Simulation summary

The (100) face of CoNiGe2 in Pmn2_1 (film 5.1 angstroms in thickness) was studied in DFT-PBE, where its work function equals 4.59 eV.
The (11-20) face of WC-type niobium nitride (film 10.3 angstroms in thickness) was studied in DFT-PBEsol, where its work function equals 4.11 eV. Measurements on NbN (phase not stated) find a work function of 3.92 eV.
Within DFT-r2SCAN, the (010) face of TiPtNiAl3 in Amm2 (film 7.8 angstroms in thickness) is found to have a work function of 4.47 eV.
The (11-20) face of CuZn in R-3m (film 7.9 angstroms in thickness) was studied in DFT-PBE, where its work function equals 4.07 eV.
Within DFT-PBEsol, the (100) face of Mo2Re in Fmmm (film 4.7 angstroms in thickness) is found to have a work function of 4.20 eV.
Within DFT-PBEsol, the (100) face of PtRu2GaAl2 in Cmmm (film 6.4 angstroms in thickness) is found to have a work function of 4.88 eV.
The (100) face of RuCuAl4 in P4/nmm (film 4.1 angstroms in thickness) was studied in DFT-PBE, where its work function equals 4.37 eV.
A (110) surface slab of BeAlB (thickness ~9 Å, Zn replacing the outermost Al atoms) was studied in DFT-PBE, where its work function equals 4.84 eV.
The (110) surface of Au5Ag in C2/m (10.9 Å film) was studied in DFT-r2SCAN, where its work function equals 4.83 eV.
Within PBE+U, the (010) face of Ca3MnO4 in C2/m (film 5.0 angstroms in thickness) is found to have a work function of 1.25 eV.
Within DFT (LDA), the (101) face of diiron boride in I4/mcm (film 6.3 angstroms in thickness) is found to have a work function of 4.81 eV. In experiments on Fe2B (I4/mcm), the work function is 3.3 eV.
Within DFT-PBEsol, the (11-20) face of Ti2CN in R-3m (film 9.0 angstroms in thickness) is found to have a work function of 3.72 eV.
The (11-20) face of MgReN2 in P6_3/mmc (film 4.3 angstroms in thickness) was studied in DFT-r2SCAN, where its work function equals 4.06 eV.
Within DFT-r2SCAN, the (001) face of ε-dititanium nitride (film 9.1 angstroms in thickness) is found to have a work function of 3.13 eV.
A sheet of NbWS4 in Cm (3 layers) was studied in r²SCAN+rVV10, where its work function equals 6.12 eV.
The (111) face of face-centered cubic silver (film 4.7 angstroms in thickness) was studied in PBE+D3, where its work function equals 4.47 eV. In experiments on it, the work function is 4.5 eV (single crystal, (111) face, 298 K, UPS secondary electron cutoff).
The (10-10) face of molybdenum monocarbide in P6_3/mmc (film 10.0 angstroms in thickness) was studied in DFT-PBEsol, where its work function equals 4.57 eV. In experiments on MoC (phase not stated), the work function is 3.8 eV.
The (100) face of Sc3In2N5 in C2/m (film 13.8 angstroms in thickness) was studied in DFT-PBE, where its work function equals 5.10 eV.
Within DFT-PBE, a (001) surface slab of lanthanum bismuthide (thickness ~10 Å, Ga replacing the outermost La atoms) is found to have a work function of 4.64 eV.
Within revPBE, a neutral Se-on-Ge antisite (next to 1 S and 2 Se) in a sheet of Ge2SSe (32-atom cell) (remark: doubtful) is found to have a work function of 3.69 eV.
A (001) film of LiAg (about 9 Å thick) was studied in DFT-PBE, where its work function equals 3.31 eV.
Within PBE+D3(BJ), a 2D slab of Td-tungsten ditelluride (2 ML) (remark: doubtful: the result may have an error that comes from the set-up or the analysis) is found to have a work function of 4.39 eV. Measurements on WTe2 (Pmn21) find a work function of 4.9 eV ((001) face, laser ARPES).
Within DFT (LDA), a 2D slab of AgCdSb3 in I4mm (2 ML) (remark: doubtful) is found to have a work function of 4.86 eV.
Within DFT-PBE, a (11-20) surface slab of PdAu (around 7 Å thick, {110} surface in the parent cubic setting, substitutional Ag on the outermost Pd sites) is found to have a work function of 4.86 eV.